- β-MnGa2S4: r2SCAN meta-GGA net magnetic moment μ 0.00 μ_B/atom
- VAs [Cmcm]: r2SCAN meta-GGA mass density 6.39 g cm⁻³, formation energy with respect to competing phases -88 meV atom⁻¹, atomization energy per atom 4.43 eV/atom, density of states at the Fermi level 0.29 per eV per atom; vs lab value: VAs (Pnma): density = 6.28 g/cm³
- FeV2O4 [I41/amd]: r2SCAN meta-GGA volume per atom 10.5 Å³/atom; vs lab value: FeV2O4 (Fd-3m): volume = 10.79 Å³/atom (diffraction)
- VCrPt4 [Pmmn]: DFT (PBEsol) mass density 17.36 g cm⁻³, formation energy with respect to competing phases 25 meV atom⁻¹, density of states at the Fermi level 0.60 per eV per atom
- quartz (SiO2) [P3121]: r2SCAN meta-GGA mass density 2.63 g cm⁻³, formation energy with respect to competing phases -390 meV atom⁻¹, atomization energy per atom 6.47 eV/atom; vs lab value: density = 2.648 g/cm³ (α-quartz), cohesive energy = 1851 kJ/mol (quartz, 0 K)
- Al2ZrS5 [I41/amd]: r2SCAN+rVV10 mass density 3.12 g cm⁻³, formation energy with respect to competing phases 31 meV atom⁻¹, atomization energy per atom 5.04 eV/atom
- (10-11) AgCu3S8 surface [R-3]: r2SCAN+rVV10 surface energy per unit area 0.46 J/m2
- Mn2Co12P7 [P21/m]: r2SCAN meta-GGA heat of formation -0.51 eV/atom